| Crystal | Space group | System | Method | Remark | Highest zone-center phonon [cm⁻¹] | lab value |
|---|---|---|---|---|---|---|
| tetragonal TiTaW2 | P4mm | - | DFT (PBEsol) | without LO-TO splitting | 280 | - |
| tetragonal YScIn2N4 | P4mm | - | DFT (PBEsol) | without LO-TO splitting | 605 | - |
| trigonal CoRhAl3 | P3m1 | - | MACE-MPA-0 (machine-learned potential) | without LO-TO splitting | 327 | - |
| wurtzite boron phosphide | - | at p = 6 GPa | DFT (PBEsol) | without LO-TO splitting | 834 | BP (zinc blende, F-43m) at ambient pressure: highest zone-centre phonon 794 cm⁻¹ (300 K, Raman scattering) |
| tetragonal Nb2TaRu3 | P4/mmm | - | DFT (r2SCAN) | without LO-TO splitting | 214 | - |
| bromellite (beryllium oxide) | - | - | DFT (PBEsol) | without LO-TO splitting | 871 | highest zone-centre phonon 1097 cm⁻¹ (bromellite, Raman) |
| hcp hafnium | - | sheared by +1.5% between the [0001] and [11-20] axes | DFT (PBEsol) | without LO-TO splitting | 106 | - |
| zinc blende indium phosphide | - | - | DFT (PBEsol) | without LO-TO splitting | 296 | highest zone-centre phonon 306.9 cm⁻¹ (zinc blende (B3), confocal micro-Raman) |
| rhombohedral Ca2AsCl | R-3m | - | PET-OMAD-S (machine-learned potential) | without LO-TO splitting | 239 | - |
| trigonal In2ScN3 | P-3m1 | - | PET-OMat-S (machine-learned potential) | without LO-TO splitting | 558 | - |
| BAlSb2 | R3m | - | PET-OMAD-S (machine-learned potential) | without LO-TO splitting | 541 | - |
| Zr2RuC | P63/mmc | - | MACE-MPA-0 (machine-learned potential) | without LO-TO splitting | 484 | - |
| orthorhombic ordered Ti0.5Hf0.5Si0.5Ge0.5 | Cmm2 | - | DFT (PBEsol) | without LO-TO splitting | 351 | - |
| L12 TiPd3 | Pm-3m | - | PET-OMAD-S (machine-learned potential) | without LO-TO splitting | 210 | - |
| AlB2-type zirconium diboride | - | - | DFT (PBE) | without LO-TO splitting | 768 | - |
| L11 PtAg | - | - | MACE-MPA-0 (machine-learned potential) | without LO-TO splitting | 165 | - |